Computed values

crystal  space group  experimental value  method  remark  volume per atom [Å^3/atom]
Fe2P-type Pt2Ge  P-62m  -  r2SCAN  -  15.5
monoclinic lanthanum oxysulphate  C2/c  -  RPBE  -  14.6
alpha′-digallium trisulfide  Cc  volume 21.34 Å³/atom (294 K, diffraction)  MS2  -  22.1
A15 Nb₃Au  -  volume 17.66 Å³/atom (diffraction)  r²SCAN+D3  -  17.5
trigonal RbAg₂SbS₄  P3₂21  volume 26.49 Å³/atom (diffraction)  r2SCAN  -  26.9
NaCl-type praseodymium monoarsenide  -  volume 26.96 Å³/atom (diffraction)  PBE+D3  -  27.3
cubic cadmium(II) sulfide  F4̄3m  volume 24.81 Å³/atom (diffraction)  vdW-DF2  -  27.9
Ni3Sn-type lanthanum trialuminide  -  -  PET-MAD (a learned potential that was trained on r²SCAN), at its own relaxed structure and not DFT's  -  22.5
Ru2TiGe  Fm-3m  -  PBEsol  -  13.6
monoclinic caustic potash  P2₁/c  volume 14.04 Å³/atom (diffraction)  r²SCANh  -  13.5
orthorhombic CsErZnTe₃  Cmcm  volume 35.01 Å³/atom (153 K, diffraction)  PBE0  -  36.7
rock-salt vanadium(III) nitride  Fm3̄m  volume 8.82 Å³/atom (293 K, diffraction)  AM05  -  8.4
permingeatite (Cu₃SbSe₄)  -  volume 22.59 Å³/atom (diffraction)  OFR2  -  22.2
yellow-phase caesium tin iodide  -  volume 43.59 Å³/atom (300 K, diffraction)  vdW-DF3-opt2  -  42.9
orthorhombic germanium disulphide  Fdd2  volume 24.82 Å³/atom (diffraction)  B3LYP  it relaxed far from the starting structure  30.9
monoclinic Y₂Mo₄O₁₅  P2₁/c  volume 15.79 Å³/atom (293 K, diffraction)  BLYP  -  17.6
c-trizirconium tetranitride  -  volume 10.94 Å³/atom (diffraction)  optB88-vdW  -  11.1
orthorhombic Ag₈SnSe₆  Pmn2₁  volume 22.80 Å³/atom (diffraction)  r²SCAN+rVV10  it relaxed far from the starting structure  22.6
calcite-type iron(III) borate  R3̄c  volume 8.95 Å³/atom (diffraction)  B3LYP  -  9.2
galena (lead sulphide)  Fm3̄m  volume 26.06 Å³/atom (250 K, diffraction)  RPBE  -  28.1
half-Heusler LuPtBi  -  -  vdW-DF-cx  -  23.9
B2 YAu  Pm3̄m  volume 22.54 Å³/atom (diffraction)  PET-MAD (a learned potential that was trained on r²SCAN), at its own relaxed structure and not DFT's  -  23.3
monoclinic K₃Ta₂AsS₁₁  Cc  volume 24.22 Å³/atom (100 K, diffraction)  r²SCAN+D4  -  24.8
rock-salt LiBr  Fm-3m  volume 20.81 Å³/atom (diffraction)  SCAN  -  20.4